Task: estimate the r2SCAN+U result for Y₂MnCrO₆ (P2₁/c).
Answer: E_form -3.13 eV/atom

Q: What does r2SCAN+rVV10 give for TiTeI (P6₃mc) (remark: the magnetic order is undecided)?
A: The net magnetic moment μ is 0.33 μ_B/atom.

Q: What does DFT-r2SCAN give for Sr5Pb3 (I4/mcm)?
A: The density ρ is 5.62 g/cc, the energy above the convex hull of competing phases is 12 meV per atom, the cohesive energy E_c is 2.89 eV/atom and the density of states at the Fermi level is 0.23 per eV per atom.

Q: What does r2SCAN+U give for Na2FeO4 (Fd-3m)?
A: The density ρ is 3.22 g/cc and the energy above the convex hull of competing phases is 180 meV per atom.

Task: estimate the r2SCAN+rVV10 result for Mn₂CrI₇ (R3̄m).
Answer: maximum local magnetic moment 4.47 Bohr magnetons, saturation magnetization 0.42 T, spin polarization ratio at the Fermi energy (absolute value) 85 % and FM stabilisation energy against the most favourable competing order 24.4 meV per magnetic atom

Q: What does DFT-r2SCAN give for KPrBi₆ (Fm3̄m)?
A: The E_form is -0.34 eV/atom.

Q: What does r2SCAN+rVV10 give for CsRhO2 (P63/mmc)?
A: The E_form is -1.14 eV/atom.

Task: estimate the DFT-r2SCAN result for CrMnPt2 (P4/mmm).
Answer: computed band-gap energy 0.00 eV

Q: What does DFT-r2SCAN give for EuY₂Pt₂ (R3̄)?
A: The maximum local magnetic moment is 6.82 Bohr magnetons, the saturation magnetization is 0.70 T, the spin polarization ratio at the Fermi energy (absolute value) is 35 % and the FM stabilisation energy against the most favourable competing order is 17 meV per magnetic atom.

Q: What does DFT-PBE give for orthorhombic perovskite ScCrO₃?
A: The net magnetic moment μ is 0.00 μ_B/atom.

Task: estimate the DFT-r2SCAN result for LiAuF4 (C2/m).
Answer: density ρ 5.98 g/cc, energy above the convex hull of competing phases 24 meV per atom and cohesive energy E_c 3.31 eV/atom

Task: estimate the DFT-r2SCAN result for Th3Mn2Co2Si4 (Immm).
Answer: maximum local magnetic moment 3.53 Bohr magnetons, saturation magnetization 0.00 T, spin polarization ratio at the Fermi energy (absolute value) 0.0 % and FM stabilisation energy against the most favourable competing order -129 meV per magnetic atom

Q: What does DFT-r2SCAN give for RbZnInP₂ (C2/m)?
A: The density ρ is 4.31 g/cc and the cohesive energy E_c is 2.76 eV/atom.

Task: estimate the DFT-r2SCAN result for KNaNi₂H₆ (P6₃/mmc).
Answer: computed band-gap energy 0.00 eV

Q: What does DFT-HSE06 give for RbScHf₂O₆ (P3̄m1)?
A: The computed direct band gap is 5.66 eV.

Task: estimate the the Bethe-Salpeter equation (on r2SCAN's bands) result for Zn₂(OH)₄·3H₂O (C2).
Answer: lowest singlet exciton binding energy from the Bethe–Salpeter equation 0.886 eV, energy of the first bright exciton relative to the lowest singlet exciton 761 meV and exciton singlet–triplet splitting 120.2 meV

Q: What does DFT-HSE06 give for ordered Ba₀.₇₅Sr₀.₂₅O (I4/mmm)?
A: The computed direct band gap is 3.54 eV.

Task: estimate the r2SCAN+rVV10 result for HgTe (Pm3̄n).
Answer: V/N 43.7 A^3/atom
Measurements on HgTe (F-43m) find a volume of 33.50 Å³/atom (diffraction).

Task: estimate the r2SCAN+rVV10 result for CePtAu (C2/m).
Answer: modulus of rigidity (G) 28 GPa and modulus of elasticity in tension 78 GPa

Q: What does r2SCAN+rVV10 give for MnOF (P41212)?
A: The V/N is 10.5 A^3/atom.

Q: What does HSEsol give for BaAu₂SiS₄ (C222₁)?
A: The E_form is -0.97 eV/atom.

Q: What does DFT-PBE give for LiMnF₃ (Pna2₁)?
A: The E_form is -2.55 eV/atom.

Q: What does r2SCAN+U give for TlMn₂OF₇ (Imm2)?
A: The V/N is 13.4 A^3/atom.

Task: estimate the DFT-r2SCAN result for Sm₇Cd₆Si₂ (Cmmm) (remark: 4f moments left out; the magnetic order is undecided).
Answer: net magnetic moment μ 0.12 μ_B/atom

Q: What does DFT-r2SCAN give for Co₂MnSn (Fm3̄m)?
A: The computed band-gap energy is 0.00 eV.

Task: estimate the DFT-r2SCAN result for Ti₄NiP (P4/mcc).
Answer: net magnetic moment μ 0.00 μ_B/atom

Task: estimate the DFT-HSE06 result for K₂CuAuCl₆ (P2₁/c).
Answer: computed direct band gap 0.61 eV

Q: What does DFT-r2SCAN give for Tm2O3 (C2/m)?
A: The density ρ is 9.90 g/cc and the energy above the convex hull of competing phases is 39 meV per atom.
As measured, Tm2O3 (Ia-3) has a density of 8.9 g/cm³.

Q: What does DFT-r2SCAN give for ZrB₄ (P4/mbm)?
A: The V/N is 9.4 A^3/atom.

Q: What does DFT-r2SCAN give for Li2ZrP2 (P-3m1)?
A: The modulus of rigidity (G) is 53.8 GPa and the modulus of elasticity in tension is 128 GPa.

Task: estimate the DFT-r2SCAN result for EuOs₄B₄ (P4₂/n).
Answer: modulus of rigidity (G) 111 GPa and modulus of elasticity in tension 292 GPa

Task: estimate the DFT-r2SCAN result for CsSiF₅ (Pnma).
Answer: density ρ 3.75 g/cc and cohesive energy E_c 4.77 eV/atom